{"compound": "Mg4NCl5", "space_group": "C2/c", "method": "r²SCAN+U", "magnetic moment [Bohr magnetons per atom]": 0.0}
{"compound": "cubic perovskite MnKCl3", "method": "r²SCAN+U", "average volume per atom [Å³ per atom]": 25}
{"compound": "MnThGeO", "space_group": "P4/nmm", "method": "r²SCAN+rVV10", "formation energy per atom [eV atom⁻¹]": -2.0}
{"compound": "LiFe2F6", "space_group": "P42nm", "method": "r²SCAN+U", "maximum magnetic moment on an individual atom [μ_B]": 4.08, "saturation magnetization [T]": 0.00, "energy of the lowest non-ferromagnetic order relative to the ferromagnetic state [meV per magnetic atom]": -36}
{"compound": "SrSiO2(OH)2", "space_group": "P4bm", "method": "r2SCAN", "average volume per atom [Å³ per atom]": 11}
{"compound": "Al3Ga2Co4Mn6", "space_group": "I4/mmm", "method": "r2SCAN", "formation energy per atom [eV atom⁻¹]": -0.3}
{"compound": "Sc3Fe2F15", "space_group": "P4/mmm", "method": "r²SCAN+U", "formation energy per atom [eV atom⁻¹]": -3.6}
{"compound": "Al7Co6Mn7", "space_group": "P4/mmm", "method": "r2SCAN", "remark": "the magnetic order is undecided", "magnetic moment [Bohr magnetons per atom]": 0.1}
{"compound": "Ca9Sb4As2O2", "space_group": "I4/m", "method": "HSE06", "calculated energy gap [eV]": 1.0}
{"compound": "Ni5Ta3Si", "space_group": "P6_3/mcm", "method": "r2SCAN", "maximum magnetic moment on an individual atom [μ_B]": 0.44, "saturation magnetization [T]": 0.34, "magnitude of the spin polarisation P at the Fermi energy [%]": 30, "energy of the lowest non-ferromagnetic order relative to the ferromagnetic state [meV per magnetic atom]": 9}
{"compound": "PtFe6MnN2", "space_group": "I4/mmm", "method": "r2SCAN", "epitaxial strain on silicon (001) at the optimal symmetry-conserving lattice match [%]": 0.7, "MCIA on the silicon (001) substrate for mismatch up to 2% [Å²]": 15, "misfit strain for the best simple symmetry-preserving match to Si(001) [%]": 0.7, "epitaxial strain on Si(001) (best simple match) [%]": 0.7}
{"compound": "Heusler MnCo2Sb", "space_group": "Fm-3m", "method": "r2SCAN", "epitaxial strain on silicon (001) at the optimal symmetry-conserving lattice match [%]": 8.9, "MCIA on the silicon (001) substrate for mismatch up to 2% [Å²]": 74, "misfit strain for the best simple symmetry-preserving match to Si(001) [%]": 8.9, "epitaxial strain on Si(001) (best simple match) [%]": 8.9}
{"compound": "MgBaGeO4", "space_group": "I-4", "method": "r2SCAN", "electronic part of the relative permittivity (εel)": 2.91, "lowest zone-center optical phonon frequency [cm^-1]": 117, "highest Γ-point phonon frequency including LO–TO splitting [cm^-1]": 830}
{"compound": "tetragonal HfSrO3", "method": "DD-r²SCANH with spin-orbit coupling", "DD-r2SCANH minimum direct gap minus fundamental gap [eV]": 0.00}
{"compound": "full-Heusler AlFeCo2", "method": "r2SCAN", "formation energy per atom [eV atom⁻¹]": -0.4, "experimental value": "AlFeCo2 (alloy, Pm-3m): formation enthalpy = -90 kJ/mol (298 K, high-temperature direct synthesis calorimetry)"}
{"compound": "LiMn2O4", "space_group": "I41/amd", "method": "r2SCAN", "ρ [g/cm^3]": 4.35, "E_hull (compound itself excluded from the hull) [meV/atom]": 18, "atomization energy per atom [eV atom⁻¹]": 4.91, "DOS at the Fermi level [per eV per atom]": 0.43, "experimental value": "LiMn2O4 (spinel, Fd-3m): density = 4.2 g/cm³"}